DFT results

FePtNi in P3m1, (11-20) surface, 5.3 Å film / LDA / D(E) averaged from about 0.2 eV below to about 0.2 eV above E_F: 1.157 states/eV per atom / near-E_F spin polarization: -63.74 % / largest local spin magnetic moment μ_spin: 3.081 μ_B
ordered Ge0.5Si0.5O2 in P21, no. 4, neutral interstitial lithium, 24-atom cell, from the pure elements / SevenNet-0+D3(BJ) (machine-learned potential) / ΔE_f: -1.39 eV
ScBi2FeO6 in R3, no. 146, neutral antisite iron on the bismuth sublattice (site 2 of 2), 30-atom cell / PBE+U (remark: not the ground state) / net spin magnetisation per cell: 20 μ_B / largest local spin magnetic moment μ_spin: 4.268 μ_B
ordered Sc0.5Al0.5N in P3m1, no. 156 / PET-OMAD-S (machine-learned potential) / formation energy from the elements: -1.55 eV atom⁻¹
NaCl-type tin monoselenide, indium-for-tin substitution, 1 in 16 / PBE (remark: doubtful) / net spin magnetisation per cell: 0.379 μ_B / largest local spin magnetic moment μ_spin: 0.048 μ_B
monoclinic trinickel tetraselenide / PBE / formation energy from the elements: -0.28 eV atom⁻¹
Sc8AlInN10 in P4/m, no. 83 / MACE-MPA-0 (machine-learned potential) / B_0: 200 GPa
Cd3Zn2S3Se2 in R3m, no. 160, (11-20) slab, 8.1 Å film / r2SCAN / specific surface energy: 0.38 J m⁻²
Co2Si in Pnma / PBE / atomic volume: 10.6 Å³ per atom [measured: volume 10.89 Å³/atom (diffraction)]
SrSi2 (strontium disilicide) in P4332, no. 212 / r2SCAN+rVV10 / formation energy from the elements: -0.45 eV atom⁻¹ [measured: SrSi2 (I41/amd): formation enthalpy -120.9 kJ/mol, or -0.4177 eV/atom (298 K, Knudsen effusion mass spectrometry and weight loss)]
ScInAl2N4 in Imma, (110) surface, 8.7 Å film / PBEsol / VBM depth below vacuum: 4.38 eV
beta-silicon nitride, neutral interstitial hydrogen, 28-atom cell / LDA (remark: doubtful) / net spin magnetisation per cell: 0.001 μ_B / largest local spin magnetic moment μ_spin: 0.000 μ_B